Calculated properties

PBEsol gives ScTaC2 [R-3m] a phonon contribution to the resistivity at T = 300 K along the best-conducting axis of 15.60 μΩ·cm, a ratio of the resistivity along the least conductive direction to that along the most conductive of 1.05, a ρph(77 K) from Ziman's resistivity formula of 1.31 μΩ·cm, a phonon-limited (1/ρ)(dρ/dT) at T = 300 K of 0.50 % per K, a Drude transport lifetime τtr at T = 300 K of 23.5 fs and a ħω_p (PBEsol) of 3.63 eV.

PBEsol predicts that LaTiSi3 [P63/mmc] has a phonon contribution to the resistivity at T = 300 K along the best-conducting axis of 25.26 μΩ·cm, a ratio of the resistivity along the least conductive direction to that along the most conductive of 1.05, a ρph(77 K) from Ziman's resistivity formula of 2.29 μΩ·cm, a phonon-limited (1/ρ)(dρ/dT) at T = 300 K of 0.41 % per K, a Drude transport lifetime τtr at T = 300 K of 24.8 fs and a ħω_p (PBEsol) of 2.77 eV.

PBEsol predicts that TiV4B4P3 [P-6m2] has a phonon contribution to the resistivity at T = 300 K along the best-conducting axis of 16.46 μΩ·cm, a ratio of the resistivity along the least conductive direction to that along the most conductive of 1.72, a ρph(77 K) from Ziman's resistivity formula of 0.96 μΩ·cm, a phonon-limited (1/ρ)(dρ/dT) at T = 300 K of 0.464 % per K, a Drude transport lifetime τtr at T = 300 K of 27.4 fs and a ħω_p (PBEsol) of 3.05 eV.

PBEsol gives YCd2 [P6/mmm] a phonon contribution to the resistivity at T = 300 K along the best-conducting axis of 20.03 μΩ·cm, a ratio of the resistivity along the least conductive direction to that along the most conductive of 1.39, a ρph(77 K) from Ziman's resistivity formula of 5.31 μΩ·cm, a phonon-limited (1/ρ)(dρ/dT) at T = 300 K of 0.34 % per K, a Drude transport lifetime τtr at T = 300 K of 7.3 fs and a ħω_p (PBEsol) of 5.23 eV.

r²SCAN predicts that SrPd2Cd2 [I4/mmm] has a phonon contribution to the resistivity at T = 300 K along the best-conducting axis of 7.57 μΩ·cm, a ratio of the resistivity along the least conductive direction to that along the most conductive of 1.47, a phonon contribution to the resistivity at 77 K (Ziman formula, r2SCAN meta-GGA) of 1.74 μΩ·cm, a r2SCAN phonon-limited TCR at 300 K of 0.345 % per K, a r2SCAN Drude scattering time τ at 300 K of 23.5 fs and a r2SCAN plasma frequency of 4.96 eV.

PBEsol gives La2CF [R-3m] a phonon contribution to the resistivity at T = 300 K along the best-conducting axis of 25.80 μΩ·cm, a ratio of the resistivity along the least conductive direction to that along the most conductive of 1.22, a ρph(77 K) from Ziman's resistivity formula of 3.57 μΩ·cm, a phonon-limited (1/ρ)(dρ/dT) at T = 300 K of 0.39 % per K, a Drude transport lifetime τtr at T = 300 K of 9.4 fs and a ħω_p (PBEsol) of 4.36 eV.

PBEsol gives CaYNiH5 [I4mm] a phonon contribution to the resistivity at T = 300 K along the best-conducting axis of 7.12 μΩ·cm, a ratio of the resistivity along the least conductive direction to that along the most conductive of 96.86, a ρph(77 K) from Ziman's resistivity formula of 0.97 μΩ·cm, a phonon-limited (1/ρ)(dρ/dT) at T = 300 K of 0.56 % per K, a Drude transport lifetime τtr at T = 300 K of 47.2 fs and a ħω_p (PBEsol) of 3.12 eV.

PBEsol predicts that HfCo2Si2 [I4/mmm] has a phonon contribution to the resistivity at T = 300 K along the best-conducting axis of 7.73 μΩ·cm, a ratio of the resistivity along the least conductive direction to that along the most conductive of 2.43, a ρph(77 K) from Ziman's resistivity formula of 1.78 μΩ·cm, a phonon-limited (1/ρ)(dρ/dT) at T = 300 K of 0.385 % per K, a Drude transport lifetime τtr at T = 300 K of 19.1 fs and a ħω_p (PBEsol) of 4.49 eV.

r²SCAN predicts that Li3Pd2 [R-3m] has a phonon contribution to the resistivity at T = 300 K along the best-conducting axis of 2.50 μΩ·cm, a ratio of the resistivity along the least conductive direction to that along the most conductive of 6.62, a phonon contribution to the resistivity at 77 K (Ziman formula, r2SCAN meta-GGA) of 0.46 μΩ·cm, a r2SCAN phonon-limited TCR at 300 K of 0.391 % per K, a r2SCAN Drude scattering time τ at 300 K of 38.2 fs and a r2SCAN plasma frequency of 6.07 eV.

PBEsol gives SrHgSi [P63/mmc] a phonon contribution to the resistivity at T = 300 K along the best-conducting axis of 60.48 μΩ·cm, a ratio of the resistivity along the least conductive direction to that along the most conductive of 3.26, a ρph(77 K) from Ziman's resistivity formula of 14.55 μΩ·cm, a phonon-limited (1/ρ)(dρ/dT) at T = 300 K of 0.35 % per K, a Drude transport lifetime τtr at T = 300 K of 13.0 fs and a ħω_p (PBEsol) of 2.18 eV.

PBEsol predicts that La3AlCl3 [Pm-3m] has a phonon contribution to the resistivity at T = 300 K along the best-conducting axis of 25.19 μΩ·cm, a ratio of the resistivity along the least conductive direction to that along the most conductive of 1.00, a ρph(77 K) from Ziman's resistivity formula of 4.21 μΩ·cm, a phonon-limited (1/ρ)(dρ/dT) at T = 300 K of 0.363 % per K, a Drude transport lifetime τtr at T = 300 K of 32.3 fs and a ħω_p (PBEsol) of 2.45 eV.

PBEsol predicts that yttrium monotelluride (YTe) [P63/mmc] has a phonon contribution to the resistivity at T = 300 K along the best-conducting axis of 38.79 μΩ·cm, a ratio of the resistivity along the least conductive direction to that along the most conductive of 1.29, a ρph(77 K) from Ziman's resistivity formula of 9.01 μΩ·cm, a phonon-limited (1/ρ)(dρ/dT) at T = 300 K of 0.35 % per K, a Drude transport lifetime τtr at T = 300 K of 8.8 fs and a ħω_p (PBEsol) of 3.49 eV.

PBEsol gives SrZn2Al2 [I4/mmm] a phonon contribution to the resistivity at T = 300 K along the best-conducting axis of 9.30 μΩ·cm, a ratio of the resistivity along the least conductive direction to that along the most conductive of 1.24 and a ρ(300 K) for 8 nm × 8 nm wire of 22.7 μΩ·cm.

In experiments on Ca2N (R-3m), the plasma energy is 2.78 eV (Drude-Lorentz fit to reflectivity). PBEsol predicts that dicalcium nitride (Ca2N) [P-3m1] has a phonon contribution to the resistivity at T = 300 K along the best-conducting axis of 6.73 μΩ·cm, a ratio of the resistivity along the least conductive direction to that along the most conductive of 15.77, a ρph(77 K) from Ziman's resistivity formula of 0.87 μΩ·cm, a phonon-limited (1/ρ)(dρ/dT) at T = 300 K of 0.41 % per K, a Drude transport lifetime τtr at T = 300 K of 66.3 fs and a ħω_p (PBEsol) of 2.75 eV.

PBEsol gives PdZnBi [F-43m] a phonon contribution to the resistivity at T = 300 K along the best-conducting axis of 14.01 μΩ·cm, a ratio of the resistivity along the least conductive direction to that along the most conductive of 1.00, a ρph(77 K) from Ziman's resistivity formula of 3.02 μΩ·cm, a phonon-limited (1/ρ)(dρ/dT) at T = 300 K of 0.34 % per K, a Drude transport lifetime τtr at T = 300 K of 8.2 fs and a ħω_p (PBEsol) of 6.53 eV.

PBEsol gives RbWO3 [Pm-3m] a phonon contribution to the resistivity at T = 300 K along the best-conducting axis of 6.98 μΩ·cm, a ratio of the resistivity along the least conductive direction to that along the most conductive of 1.00 and a ρ(300 K) for 8 nm × 8 nm wire of 16.6 μΩ·cm.